compound  symmetry  system  lab value  method  remark  result
tetragonal Sr2HfRuO6  I4/m  -  -  AM05  -  density of states within about 0.2 eV of the Fermi level 0.288 states/eV per atom; spin polarisation near the Fermi level -86.55 %; largest spin moment on one atom 1.314 μB
rhombohedral SrCa4S5  R-3m  -  -  DFT-PBEsol  -  electron effective mass 0.40 electron masses
monoclinic SnWO5  Pm  sheared by +4.5% between the [001] and [010] axes  -  DFT-PBEsol  doubtful: the cells may differ in a second way, such as a distortion that only some of them made, so their differences needn't come from the stated change  energy relative to the unstrained cell 2.620 meV/atom
marcasite-type FeSe2  Pnnm  +2% biaxial strain in the (010) plane  -  WC  -  energy relative to the unstrained cell 12.49 meV/atom; mean in-plane stress, positive in tension 5.865 GPa
monoclinic WMoN2  Cc  (001) plane strained biaxially by -2%  -  DFT (r2SCAN)  -  longest distance from N to its first shell of neighbours 2.234 Å; strain normal to the (001) plane 1.458 %
InSn  P3m1  -  -  rSCAN  -  volume 26.8 Å³ per atom
HfO2  P42/nmc  -  HfO2 (P21/c): volume 11.53 Å³/atom (diffraction)  revPBE  -  volume 11.6 Å³ per atom
tetragonal AgInFe2Te4  I-42m  (001) plane strained biaxially by -1.5%  -  DFT-PBEsol  -  strain normal to the (001) plane 2.253 %